formula, symmetry, system, theory, theoretical E_gap [eV], expt.
TiLi2Al, Fm-3m, -, DFT-r2SCAN, 0.00, -
PbSnO2, P4/nmm, -0.8% (001) biaxial strain, HSE06@PBE, 1.17, -
InSe, -, two-dimensional crystal, DFT-HSE06, 2.59, -
cubic SrTiO3, Pm-3m, -, GW (G0W0 from PBE), 3.20, "band gap = 3.2 eV (powder, photoelectrochemical photocurrent spectrum)"